trigonal AlCr8Nb3 (space group P3m1)
functional: r²SCAN
d_NN(Cr–Cr): 2.37 Å
Nb–Cr nearest-neighbor distance: 2.79 Å
Cr–Al nearest-neighbor distance: 2.83 Å

orthorhombic FeTiHf (space group Imma)
functional: r²SCAN
44 component of the elastic stiffness tensor in Voigt notation: 72.6 GPa
55 component of the elastic stiffness tensor in Voigt notation: 41.0 GPa
66 component of the elastic stiffness tensor in Voigt notation: 62.6 GPa

tetragonal Ga2AsSe4 (space group P4/nnc)
functional: r2SCAN + spin-orbit coupling
E_g (r2SCAN+SOC): 1.72 eV

trigonal CrLaTeO6 (space group P-31c)
functional: r2SCAN+U
modulus of rigidity: 59.6 GPa
Young's modulus: 158 GPa
transverse contraction ratio: 0.32
mass per unit volume: 5.70 g cm⁻³
inverse volume compressibility: 143 GPa
A_U: 0.77

monoclinic Sn4Ga2Sr3 (space group C2/m)
functional: r²SCAN
modulus of rigidity: 22.5 GPa
Young's modulus: 56.9 GPa
transverse contraction ratio: 0.26
mass per unit volume: 5.46 g cm⁻³
inverse volume compressibility: 39.2 GPa
A_U: 0.88

trigonal SnAu2La2Si (space group P3m1)
functional: r²SCAN
formation energy per atom: -0.90 eV/atom

monoclinic Cs3HIF (space group P2_1/m)
functional: HSE06
theoretical E_gap: 4.11 eV

rhombohedral NiSnB2O6 (space group R-3)
functional: r2SCAN+U
electron effective mass m*: 0.64 m0

NbCoRu2 (space group Amm2)
functional: r²SCAN
modulus of rigidity: 95.0 GPa
Young's modulus: 252 GPa
transverse contraction ratio: 0.33
mass per unit volume: 10.6 g cm⁻³
inverse volume compressibility: 240 GPa
A_U: 0.17

C6H3CsN2O6 (space group P-1)
functional: r2SCAN+rVV10
mean atomic volume: 11.4 A^3/atom
observed: volume = 12.15 Å³/atom (291 K, diffraction)

Y7IrSe5 (space group Cmc21)
functional: r2SCAN+rVV10
Y 4d PDOS per atom integrated over occupied states: 2.1
occupied Y 4d band center relative to the Fermi level: -3.12 eV
Ir 5d PDOS per atom integrated over occupied states: 8.0
occupied Ir 5d band center relative to the Fermi level: -2.61 eV
Se 4p PDOS per atom integrated over occupied states: 4.6
occupied Se 4p band center relative to the Fermi level: -5.03 eV

rhombohedral TlNa6F12 (space group R-3)
functional: HSE06
theoretical E_gap: 2.77 eV

monoclinic SnFrSbTe3 (space group P2_1/m)
functional: r2SCAN+rVV10
formation energy per atom: -0.50 eV/atom

tetragonal Al2HgTe4 (space group I-4)
functional: r2SCAN+rVV10
16 component of the elastic stiffness tensor in Voigt notation: 0.3 GPa

Y2Nb3Ge4 (space group Pnma)
functional: r²SCAN
Y 4d PDOS per atom integrated over occupied states: 2.2
occupied Y 4d band center relative to the Fermi level: -2.36 eV
Nb 4d PDOS per atom integrated over occupied states: 4.3
occupied Nb 4d band center relative to the Fermi level: -2.01 eV
Ge 4s PDOS per atom integrated over occupied states: 1.3
occupied Ge 4s band center relative to the Fermi level: -8.96 eV

tetragonal CoTiZr (space group P4/nmm)
functional: r²SCAN
resistivity × MFP, worst axis: 14.2 ×10⁻¹⁶ Ω m²

cubic Pt4CaSi12 (space group Im-3)
functional: r²SCAN
mean atoms-in-molecules (AIM) basin volume for Ca: 13.8 Å³
mean atoms-in-molecules (AIM) basin volume for Pt: 24.2 Å³
mean atoms-in-molecules (AIM) basin volume for Si: 15.2 Å³

tetragonal Be3MnTi4 (space group P4/mmm)
functional: r²SCAN
Ti–Mn nearest-neighbor distance: 2.53 Å
Ti–Be nearest-neighbor distance: 2.55 Å

monoclinic Rh2NiB2 (space group C2/c)
functional: r²SCAN
reflectivity (450 nm): 46 %
reflectivity (550 nm): 54 %
reflectivity (633 nm): 56 %
reflectivity (650 nm): 56 %

orthorhombic LaBaSi (space group Pnma)
functional: r²SCAN
resistivity × MFP, worst axis: 63.7 ×10⁻¹⁶ Ω m²
transport spin polarization: 26 %

monoclinic Re2La5O12 (space group C2/m)
functional: r²SCAN
absolute value of the spin moment μ_S at the Re site (SOC included): 0.50 μB

orthorhombic RuNi3V4Zr4 (space group Amm2)
functional: r²SCAN
total magnetic moment per atom: 0.26 μB/atom

tetragonal PtMn2Ge (space group P4/mmm)
functional: r²SCAN
density of states at the Fermi level: 0.42 per eV per atom

rhombohedral Al2ZnCuSc4 (space group R-3m)
functional: r²SCAN
reflectivity (450 nm): 46 %
reflectivity (550 nm): 52 %
reflectivity (633 nm): 55 %
reflectivity (650 nm): 56 %